Within SevenNet-0 (machine-learned potential), RuIr6Ni (space group No. 123) (remark: without LO-TO splitting) is found to have a highest zone-center phonon of 186 cm-1.

Within DFT-PBEsol, Cu2AuTe6 (space group No. 162) (remark: without LO-TO splitting) is found to have a highest zone-center phonon of 167 cm-1.

Within PET-OMat-S (machine-learned potential), Pd2AuGa (space group No. 131) (remark: without LO-TO splitting) is found to have a highest zone-center phonon of 222 cm-1.

Mo8Ni (space group I4/mmm) was studied in DFT-PBEsol (remark: without LO-TO splitting), where its highest zone-center phonon equals 247 cm-1.

Sc4TeS2 (space group No. 63) was studied in SevenNet-0 (machine-learned potential) (remark: without LO-TO splitting), where its highest zone-center phonon equals 329 cm-1.

BaCdAsF (space group No. 129) (in the BaCdSbF lattice) was studied in DFT-PBEsol (remark: without LO-TO splitting), where its highest zone-center phonon equals 221 cm-1.

Within PET-OMat-S (machine-learned potential), Sc5As4S (space group No. 139) (remark: without LO-TO splitting) is found to have a highest zone-center phonon of 277 cm-1.

CaNiBr6 (space group R-3) was studied in DFT-PBEsol (remark: without LO-TO splitting), where its highest zone-center phonon equals 270 cm-1.

double perovskite Ba2CdWO6 (space group Fm-3m) was studied in DFT-PBEsol (remark: doubtful; without LO-TO splitting), where its highest zone-center phonon equals 839 cm-1. In experiments on it, the highest zone-centre phonon is 845 cm⁻¹ (powder, Raman).

Within MACE-MPA-0 (machine-learned potential), Fe3RhNi8 (space group No. 12) (remark: without LO-TO splitting) is found to have a highest zone-center phonon of 281 cm-1.

Cd6HgTe7 (space group No. 160) was studied in MACE-MPA-0 (machine-learned potential) (remark: without LO-TO splitting), where its highest zone-center phonon equals 151 cm-1.

VNi (space group No. 141) was studied in MEAM (force field) (remark: without LO-TO splitting), where its highest zone-center phonon equals 462 cm-1.

Within DFT-HSE06, Zn3MgO (space group Pm-3m) (remark: without LO-TO splitting) is found to have a highest zone-center phonon of 254 cm-1.

C2H8Cl2N4S2Zn (space group No. 2) was studied in MACE-MPA-0+D3(BJ) (machine-learned potential) (remark: without LO-TO splitting), where its highest zone-center phonon equals 3539 cm-1.

Within PET-OMat-S (machine-learned potential), MgAg2ZrSe4 (space group No. 82) (remark: without LO-TO splitting) is found to have a highest zone-center phonon of 260 cm-1.

Within PET-MAD-S 1.6+D3(BJ) (machine-learned potential), C4H4N8 (space group No. 14) (pressure: 6 GPa) (remark: without LO-TO splitting) is found to have a highest zone-center phonon of 3341 cm-1.